First-principles data

r2SCAN+rVV10 gives BaPb3S4 in I4/mmm, no. 139 a formation energy of -1.10 eV/atom.
r2SCAN+rVV10 predicts that Mg3WN4 in Fmm2, no. 42 has a density of 6.31 g/cm³, an energy above competing phases of 115 meV/atom and a cohesive energy of 5.12 eV/atom.
r2SCAN+rVV10 gives PbGe4SiTe6 in P3m1, no. 156 a formation energy of -0.05 eV/atom.
Measurements on CdCN2 (R-3m) find a volume of 13.10 Å³/atom (diffraction). RPBE predicts that CdCN2 in R-3m, no. 166 (compare: mixture) has a volume in RPBE of 14.27 Å³ per atom and a formation energy in RPBE of 0.188 eV per atom.
a calculation of effective masses (r2SCAN on HSE06's structure, without spin-orbit coupling) predicts that CaSnGeO5 in C2/c, no. 15 has a mean hole mass of 3.68 mₑ, a density-of-states mass of the electrons of 0.36 mₑ, an electron mass in the lightest direction of 0.35 mₑ, an electron mass in the heaviest direction of 0.38 mₑ, an electrons' distance to the next band at their edge of 2.78 eV and a density-of-states mass of the holes of 9.14 mₑ.
DFT (r2SCAN) gives NaCu2SbS4 in I-42m, no. 121 (remark: without LO-TO splitting) a highest zone-center phonon frequency of 345 cm-1.
r2SCAN+rVV10 predicts that SrCaI2Br2 in C2/m, no. 12 has a net magnetic moment of 0.00 μB/atom.
r2SCAN with independent particles and HSE06's gap, where absorption reaches 1 per μm predicts that LiMg2TcN4 in Pmn21, no. 31 (remark: by direct transitions alone, 0.09 eV above the indirect gap) has a photon energy at which absorption reaches 1 per μm of 3.26 eV.
DFT (r2SCAN) gives CaAu in Cmcm, no. 63 a share of sunlight that a flat surface absorbs of 39 %, a plasmonic quality −ε1/ε2 at 633 nm of 0.86, a reflectance at 633 nm of 62 %, a transmittance of daylight through a film 10 nm thick of 52 %, a contrast of the reflectance between polarisations at 633 nm of 23 points and a ratio of the second-greatest to the greatest of the three principal plasma energies of 0.74.
DFT (r2SCAN) gives ErNb3C4 in R-3m, no. 166 (remark: 4f moments left out) a net magnetic moment of 0.00 μB/atom.
DFT (r2SCAN) predicts that ScTa3C4 in Pm-3m has a root-mean-square Fermi velocity of 8.41 10⁵ m/s.
hybrid DFT (HSE06) gives LiPb3InSe5 in Cm, no. 8 a theoretical band gap of 0.70 eV.
r2SCAN+rVV10 gives SrZn2P2 in P-3m1 a static dielectric constant of 16.6.
HSE06, of the electrons alone, at long wavelengths predicts that Na2TiTeO6 in R3, no. 146 has a birefringence of 0.304 and a refractive index of 1.823.
DFT (r2SCAN) predicts that SrMgPt in Pnma, no. 62 has a net magnetic moment of 0.00 μB/atom.
a model fitted to full electron-phonon transport (PBEsol, on bands fitted to HSE06's, with spin-orbit coupling) gives W2B2Se5S in P3m1, no. 156 (carriers: holes) a best power factor with holes, as a mean over directions, by a model fitted to full matrix elements of 42 μW/(cm K²).
DFT (r2SCAN) gives Sr2Mg2Rh in P4/nmm, no. 129 a width of the hyperbolic range of photon energy of 0.00 eV, a chroma C* of 10, a lightness L* of 83, a redness a* of -5, a yellowness b* of 8 and a least plasma energy over polarisations of 2.59 eV.
r2SCAN+rVV10 predicts that ScNbCo2Bi2 in I-42d, no. 122 has a formation energy of -0.29 eV/atom.
DFT (r2SCAN) predicts that NaSrP in P4/nmm has a density of 3.06 g/cm³, an energy above competing phases of 26 meV/atom and a cohesive energy of 3.05 eV/atom.
DFT (r2SCAN) predicts that CeThPt2Sn2 in P-4m2 has a formation energy of -1.11 eV/atom.
r2SCAN, of the electrons alone, at long wavelengths predicts that PdAsP in Cc has a birefringence of 0.532 and a refractive index of 4.453.
hybrid DFT (HSE06) gives Cs2LuCuBr6 in Fm-3m, no. 225 a theoretical least direct gap of 4.07 eV.
Experiment gives KIO3 (P1) an optical gap of 4.02 eV (single crystal, 298 K, optical absorption edge). PBE0 predicts that KIO3 in Pnma, no. 62 has a band gap by PBE0 of 6.31 eV.
r2SCAN+rVV10 gives CaCoSi in P4/nmm, no. 129 a formation energy of -0.47 eV/atom.